First-principles data

At the M05 level, tetragonal MgGeP2 (No. 115) shows a calculated energy band gap of 1.86 eV. Experiment gives MgGeP2 (sphalerite, F-43m) a band gap of 2.0 eV.

According to HSE06, trigonal Ce2N2S (No. 164) (in the Ce2N2Se lattice) has a calculated energy band gap of 2.00 eV.

At the TM level, orthorhombic Mg3BeSe2Te2 (No. 25) shows a calculated energy band gap of 2.29 eV.

According to WC, monoclinic Cr5Ti (No. 12) has a calculated energy band gap of 0.00 eV.

According to HSE06, tetragonal VYO4 (No. 141) (strained +4.5% in shear between [001] and [100]) has a calculated energy band gap of 4.57 eV. Measurements on unstrained VYO4 (zircon, I41/amd) find a band gap of 3.8 eV (single crystal, optical absorption and reflectance).

According to HSE06, cubic TlLiCs2Cl6 (No. 225) has a calculated energy band gap of 2.87 eV.

According to r2SCAN+rVV10, orthorhombic AlScO3 (No. 26) has a calculated energy band gap of 4.15 eV.

According to HISS+SOC, rhombohedral GeTe has a calculated energy band gap of 0.72 eV. In experiments on GeTe (R3m), the band gap is 0.6 eV (distorted rock salt).

At the HSE06 level, tetragonal CuSrSeF (No. 129) shows a calculated energy band gap of 2.42 eV. Experiment gives CuSrSeF (P4/nmm) a band gap of 2.8 eV (film, UV-vis-NIR optical transmission).

At the HSE12s+SOC level, trigonal Zn2Rh3Sb (No. 164) shows a calculated energy band gap of 0.00 eV.

According to r2SCAN, rutile (TiO2) (under an applied pressure of 2.5 GPa) has a calculated energy band gap of 2.23 eV. Experimentally, TiO2 (rutile, P42/mnm) at ambient pressure has a band gap of 3.0 eV.

According to r2SCAN+rVV10, monoclinic NiPt2Nb (No. 12) has a calculated energy band gap of 0.00 eV.

At the HISS level, tetragonal CdIn2F4 (No. 139) shows a calculated energy band gap of 1.90 eV.

At the PBEsol level, tetragonal PtS (No. 131) (uniaxial ε_[100] = +2%, ε_⊥ = 0) shows a calculated energy band gap of 0.40 eV. In experiments on unstrained PtS (P42/mmc), the band gap is 0.64 eV (thermal gap).

According to PBE0, HfS2 (R-3m) (-0.5% uniaxial strain along [0001]) (remark: doubtful: the step to a band edge, which was taken from another method's bands, may not hold here) has a calculated energy band gap of 2.69 eV. When unstrained HfS2 (P-3m1) is measured, the band gap is 1.9 eV.

According to HISS, tetragonal Cu2AgAsO4 (No. 121) (remark: doubtful: it relaxed to a cell whose proportions differ from the given one's by over 8%) has a calculated energy band gap of 1.51 eV.

According to HSE12s, tetragonal InRu3Ti4 (No. 123) has a calculated energy band gap of 0.00 eV.

According to AM05, Cu2Sb-type MnAlGe (P4/nmm) (-1% uniaxial strain along [001]) has a calculated energy band gap of 0.00 eV. When unstrained MnAlGe (P4/nmm) is measured, the band gap is 0 eV (metallic, no gap).

At the HISS+SOC level, monoclinic AlGaB2Sb4 (No. 8) shows a calculated energy band gap of 0.76 eV.

At the HISS level, hexagonal Ni5Mo (No. 189) shows a calculated energy band gap of 0.00 eV.

At the LDA+SOC level, MnCo4Tl2In (Pmmm) shows a calculated energy band gap of 0.00 eV.

At the r2SCAN level, cubic NbZr3O8 (No. 215) shows a calculated energy band gap of 0.00 eV.

At the r2SCAN level, monoclinic Ta2SrS5O (No. 8) (uniaxially strained by -1% along [001]) shows a calculated energy band gap of 1.59 eV.

At the HISS level, orthorhombic Ag2YLa (No. 38) shows a calculated energy band gap of 0.00 eV.